formula, space group, system, method, remark, theoretical lowest direct bandgap [eV], experiment
ordered In₀.₅Ga₀.₅S, P6₃mc, "two-dimensional structure, number of layers: 3", HSE06@PBE, -, 1.970, -
alpha-tin monoxide, -, "two-dimensional structure, number of layers: 3", PBE+D3, -, 1.972, bulk SnO (P4/nmm): smallest direct gap = 2.27 eV
ordered AlP₀.₅Sb₀.₅, R3m, "(112̄0) surface, 16.6 Å thin film", PBE0@PBE, -, 2.182, -
wurtzite gallium arsenide, P6₃mc, "(101̄0) surface, 10.3 Å thin film", DFT (LDA), -, 0.984, "bulk GaAs (cubic, F-43m): band gap = 1.4 eV (298 K)"
hexagonal La2O3, P-3m1, -, PBE+D3, -, 3.982, "La2O3 (C-form, Ia-3): optical gap = 5.6 eV (film, onset of strong absorption, UV absorption edge)"
beta-GaS, P63/mmc, "sheet, 4 layers", PBE0@PBE, -, 3.429, bulk GaS (P63/mmc): smallest direct gap = 3.05 eV
2H-zinc selenide, -, "(112̄0) surface, 11.9 Å thin film", HSE06+D3(BJ), -, 3.052, "bulk ZnSe (wurtzite, P63mc): band gap = 2.8 eV (0 K, direct)"
ordered Ga₀.₈Al₀.₂As, Imm2, -, HSE06@PBE, -, 1.484, "Ga0.8Al0.2As (alloy, F-43m): band gap = 1.7 eV (film, host layers of quantum well solar cell)"
TiCdCl₆, C2, "two-dimensional structure, number of layers: 2", HSEsol, -, 3.288, -
MoTe₄Br, P1̄, "two-dimensional structure, 1 monolayer", DFT (LDA), -, 0.906, -
orthorhombic ZnGeN2, Pna21, "(100) surface, 10.8 Å film", DFT (LDA), -, 1.105, "bulk ZnGeN2 (Pna21): band gap = 3.2 eV (powder, diffuse reflectance at room temperature)"
CuGaSTe, R3m, "(11-20) surface, 4.0 Å film", DFT-HSE06, -, 2.659, -
stishovite (silica), P4₂/mnm, "(101) surface, 11.3 Å thin film", rVV10, -, 3.725, "bulk SiO2 (P42/mnm): optical gap = 8.75 eV (single crystal, 290 K, optical absorption threshold)"
zinc-blende cadmium sulfide, -, "(110) surface, 18.5 Å thin film", HSE06@PBE, -, 2.267, bulk CdS (F-43m): band gap = 2.5 eV
GeSi2N4, P21/m, "(010) surface, 6.0 Å film", DFT (LDA), -, 1.606, -
LiC, Immm, "(010) surface, 4.8 Å thin film", DFT-PBEsol, -, 3.440, -
wurtzite-derived zinc silicon nitride, -, "(010) surface, 9.5 Å thin film", DFT-HSE06, -, 3.999, -
HfSiC₂, P6₃mc, -, HSE06@PBE, -, 1.804, -
ordered In₀.₂Ga₀.₄Al₀.₄As, Cm, "(010) surface, 4.1 Å thin film", HSE06@PBE, -, 2.445, -
ordered Sn₀.₅Ge₀.₅Se₀.₅Te₀.₅, Pm, -, DFT-r2SCAN, -, 0.767, -
magnesium silicide (Mg₂Si), -, "slab cut parallel to the (111) plane, ~15 Å thick", DFT (LDA), -, 1.258, -
ordered Ga₀.₅Al₀.₅N, P4/mmm, -, HSE06@PBE, -, 3.449, -
MoSSe, P3̄m1, -, optB88-vdW, -, 1.458, -
Ge₂BiSbTe₅, Cm, "(010) surface, 6.2 Å thin film", HSE06@PBE, "doubtful: differences from other cells or methods may come from unequal k-meshes, smearings or other settings", 1.170, -